Simulation summary

With a learned potential, on a structure that the potential relaxed and DFT didn't, we obtain for orthorhombic Y₂TiOs₃Al₈ (space group Cmcm, no. 63) a MLIP-relaxed volume (no DFT relaxation) of 16.92 Å³/atom, a formation energy from a machine-learning potential on its own relaxed structure without DFT relaxation of -0.546 eV atom⁻¹ and a ΔE_MLIP vs. competing phases (MLIP-relaxed, not DFT-relaxed) of 64 meV atom⁻¹.
With a learned potential, on a structure that the potential relaxed and DFT didn't, we obtain for tetragonal Mg₂IrH₄ (space group I4/mmm, no. 139) a MLIP-relaxed volume (no DFT relaxation) of 9.72 Å³/atom, a formation energy from a machine-learning potential on its own relaxed structure without DFT relaxation of -0.378 eV atom⁻¹ and a ΔE_MLIP vs. competing phases (MLIP-relaxed, not DFT-relaxed) of 0.0 meV atom⁻¹.
Calculations on SnF2 (space group Pbcn) with a learned potential, on a structure that the potential relaxed and DFT didn't yield a MLIP-relaxed volume (no DFT relaxation) of 16.87 Å³/atom, a formation energy from a machine-learning potential on its own relaxed structure without DFT relaxation of -2.372 eV atom⁻¹ and a ΔE_MLIP vs. competing phases (MLIP-relaxed, not DFT-relaxed) of -20 meV atom⁻¹. In experiments on SnF2 (P212121), the volume is 18.11 Å³/atom (diffraction). In experiments on SnF2 (monoclinic, C2/c), the formation enthalpy is -649 kJ/mol, or -2.24 eV/atom.
Calculations on monoclinic Hf₇O₁₀F₈ (space group P2₁/m, no. 11) with a learned potential, on a structure that the potential relaxed and DFT didn't yield a MLIP-relaxed volume (no DFT relaxation) of 13.24 Å³/atom, a formation energy from a machine-learning potential on its own relaxed structure without DFT relaxation of -3.898 eV atom⁻¹ and a ΔE_MLIP vs. competing phases (MLIP-relaxed, not DFT-relaxed) of 66 meV atom⁻¹.
With a learned potential, on a structure that the potential relaxed and DFT didn't, we obtain for KHgSnF6 (space group C2/m) a MLIP-relaxed volume (no DFT relaxation) of 17.21 Å³/atom, a formation energy from a machine-learning potential on its own relaxed structure without DFT relaxation of -2.493 eV atom⁻¹ and a ΔE_MLIP vs. competing phases (MLIP-relaxed, not DFT-relaxed) of 26 meV atom⁻¹.
Calculations on tetragonal Pt₄CdInSi (space group P4/mmm, no. 123) with a learned potential, on a structure that the potential relaxed and DFT didn't yield a MLIP-relaxed volume (no DFT relaxation) of 16.01 Å³/atom, a formation energy from a machine-learning potential on its own relaxed structure without DFT relaxation of -0.498 eV atom⁻¹ and a ΔE_MLIP vs. competing phases (MLIP-relaxed, not DFT-relaxed) of 49 meV atom⁻¹.
With a learned potential, on a structure that the potential relaxed and DFT didn't, we obtain for rhombohedral PtBe₃B (space group R3c, no. 161) a MLIP-relaxed volume (no DFT relaxation) of 9.63 Å³/atom, a formation energy from a machine-learning potential on its own relaxed structure without DFT relaxation of -0.081 eV atom⁻¹ and a ΔE_MLIP vs. competing phases (MLIP-relaxed, not DFT-relaxed) of 380 meV atom⁻¹.
With a learned potential, on a structure that the potential relaxed and DFT didn't, we obtain for triclinic In₇Ta₄F₂₄ (space group P-1, no. 2) a MLIP-relaxed volume (no DFT relaxation) of 17.44 Å³/atom, a formation energy from a machine-learning potential on its own relaxed structure without DFT relaxation of -2.715 eV atom⁻¹ and a ΔE_MLIP vs. competing phases (MLIP-relaxed, not DFT-relaxed) of 52 meV atom⁻¹.
Calculations on trigonal CoB₂N₂ (space group P3m1, no. 156) with a learned potential, on a structure that the potential relaxed and DFT didn't yield a MLIP-relaxed volume (no DFT relaxation) of 6.98 Å³/atom, a formation energy from a machine-learning potential on its own relaxed structure without DFT relaxation of -0.885 eV atom⁻¹ and a ΔE_MLIP vs. competing phases (MLIP-relaxed, not DFT-relaxed) of 180 meV atom⁻¹.
With a learned potential, on a structure that the potential relaxed and DFT didn't, we obtain for tetragonal Li₂SO₄ (space group P4/m, no. 83) a MLIP-relaxed volume (no DFT relaxation) of 13.88 Å³/atom, a formation energy from a machine-learning potential on its own relaxed structure without DFT relaxation of -2.120 eV atom⁻¹ and a ΔE_MLIP vs. competing phases (MLIP-relaxed, not DFT-relaxed) of 48 meV atom⁻¹. As measured, Li2SO4 (P21/c) has a volume of 11.70 Å³/atom (diffraction). As measured, Li2SO4 (β, P21/c) has a formation enthalpy of -343.33 kcal/mol.
With a learned potential, on a structure that the potential relaxed and DFT didn't, we obtain for tetragonal CoNiBe₃ (space group I4mm, no. 107) a MLIP-relaxed volume (no DFT relaxation) of 8.52 Å³/atom, a formation energy from a machine-learning potential on its own relaxed structure without DFT relaxation of -0.335 eV atom⁻¹ and a ΔE_MLIP vs. competing phases (MLIP-relaxed, not DFT-relaxed) of 24 meV atom⁻¹.
Calculations on orthorhombic Li₂Ca₃C₄ (space group Pmmm, no. 47) with a learned potential, on a structure that the potential relaxed and DFT didn't yield a MLIP-relaxed volume (no DFT relaxation) of 17.52 Å³/atom, a formation energy from a machine-learning potential on its own relaxed structure without DFT relaxation of 0.010 eV atom⁻¹ and a ΔE_MLIP vs. competing phases (MLIP-relaxed, not DFT-relaxed) of 190 meV atom⁻¹.
Calculations on tetragonal ScRuH₂ (space group P4/mmm, no. 123) with a learned potential, on a structure that the potential relaxed and DFT didn't yield a MLIP-relaxed volume (no DFT relaxation) of 9.63 Å³/atom, a formation energy from a machine-learning potential on its own relaxed structure without DFT relaxation of -0.457 eV atom⁻¹ and a ΔE_MLIP vs. competing phases (MLIP-relaxed, not DFT-relaxed) of 78 meV atom⁻¹.
Calculations on Sr2MgMoN4 (space group P3121) with a learned potential, on a structure that the potential relaxed and DFT didn't yield a MLIP-relaxed volume (no DFT relaxation) of 16.51 Å³/atom, a formation energy from a machine-learning potential on its own relaxed structure without DFT relaxation of -0.945 eV atom⁻¹ and a ΔE_MLIP vs. competing phases (MLIP-relaxed, not DFT-relaxed) of -9 meV atom⁻¹.
With a learned potential, on a structure that the potential relaxed and DFT didn't, we obtain for monoclinic SnOs₂Se₃ (space group P2₁, no. 4) a MLIP-relaxed volume (no DFT relaxation) of 19.01 Å³/atom, a formation energy from a machine-learning potential on its own relaxed structure without DFT relaxation of -0.117 eV atom⁻¹ and a ΔE_MLIP vs. competing phases (MLIP-relaxed, not DFT-relaxed) of 211 meV atom⁻¹.
With a learned potential, on a structure that the potential relaxed and DFT didn't, we obtain for orthorhombic NaMgBi (space group Cmc2₁, no. 36) a MLIP-relaxed volume (no DFT relaxation) of 27.21 Å³/atom, a formation energy from a machine-learning potential on its own relaxed structure without DFT relaxation of -0.461 eV atom⁻¹ and a ΔE_MLIP vs. competing phases (MLIP-relaxed, not DFT-relaxed) of 44 meV atom⁻¹.
Calculations on monoclinic Y₂C₃O₉ (space group Cm, no. 8) with a learned potential, on a structure that the potential relaxed and DFT didn't yield a MLIP-relaxed volume (no DFT relaxation) of 11.79 Å³/atom, a formation energy from a machine-learning potential on its own relaxed structure without DFT relaxation of -2.468 eV atom⁻¹ and a ΔE_MLIP vs. competing phases (MLIP-relaxed, not DFT-relaxed) of 61 meV atom⁻¹.
Calculations on orthorhombic Re₂Si (space group Pnma, no. 62) with a learned potential, on a structure that the potential relaxed and DFT didn't yield a MLIP-relaxed volume (no DFT relaxation) of 13.72 Å³/atom, a formation energy from a machine-learning potential on its own relaxed structure without DFT relaxation of -0.202 eV atom⁻¹ and a ΔE_MLIP vs. competing phases (MLIP-relaxed, not DFT-relaxed) of 25 meV atom⁻¹.
Calculations on orthorhombic LaAlSn (space group Cmcm, no. 63) with a learned potential, on a structure that the potential relaxed and DFT didn't yield a MLIP-relaxed volume (no DFT relaxation) of 25.83 Å³/atom, a formation energy from a machine-learning potential on its own relaxed structure without DFT relaxation of -0.639 eV atom⁻¹ and a ΔE_MLIP vs. competing phases (MLIP-relaxed, not DFT-relaxed) of 62 meV atom⁻¹.
With a learned potential, on a structure that the potential relaxed and DFT didn't, we obtain for orthorhombic Ba₂Nb₂O₇ (space group Cmc2₁, no. 36) a MLIP-relaxed volume (no DFT relaxation) of 14.45 Å³/atom, a formation energy from a machine-learning potential on its own relaxed structure without DFT relaxation of -3.202 eV atom⁻¹ and a ΔE_MLIP vs. competing phases (MLIP-relaxed, not DFT-relaxed) of 14 meV atom⁻¹.
With a learned potential, on a structure that the potential relaxed and DFT didn't, we obtain for LiNiBe2 (space group Fm-3m) a MLIP-relaxed volume (no DFT relaxation) of 9.28 Å³/atom, a formation energy from a machine-learning potential on its own relaxed structure without DFT relaxation of -0.086 eV atom⁻¹ and a ΔE_MLIP vs. competing phases (MLIP-relaxed, not DFT-relaxed) of 174 meV atom⁻¹.
With a learned potential, on a structure that the potential relaxed and DFT didn't, we obtain for rhombohedral Re₄B (space group R3c, no. 161) a MLIP-relaxed volume (no DFT relaxation) of 13.49 Å³/atom, a formation energy from a machine-learning potential on its own relaxed structure without DFT relaxation of 0.210 eV atom⁻¹ and a ΔE_MLIP vs. competing phases (MLIP-relaxed, not DFT-relaxed) of 360 meV atom⁻¹.
Calculations on hexagonal CaBeC (space group P6₃/mmc, no. 194) with a learned potential, on a structure that the potential relaxed and DFT didn't yield a MLIP-relaxed volume (no DFT relaxation) of 12.30 Å³/atom, a formation energy from a machine-learning potential on its own relaxed structure without DFT relaxation of -0.018 eV atom⁻¹ and a ΔE_MLIP vs. competing phases (MLIP-relaxed, not DFT-relaxed) of 223 meV atom⁻¹.
With a learned potential, on a structure that the potential relaxed and DFT didn't, we obtain for PdPtS3 (space group P21/m) a MLIP-relaxed volume (no DFT relaxation) of 18.20 Å³/atom, a formation energy from a machine-learning potential on its own relaxed structure without DFT relaxation of -0.251 eV atom⁻¹ and a ΔE_MLIP vs. competing phases (MLIP-relaxed, not DFT-relaxed) of 161 meV atom⁻¹.
Calculations on trigonal NbSiS₄ (space group P-3m1, no. 164) with a learned potential, on a structure that the potential relaxed and DFT didn't yield a MLIP-relaxed volume (no DFT relaxation) of 18.32 Å³/atom, a formation energy from a machine-learning potential on its own relaxed structure without DFT relaxation of -0.899 eV atom⁻¹ and a ΔE_MLIP vs. competing phases (MLIP-relaxed, not DFT-relaxed) of 82 meV atom⁻¹.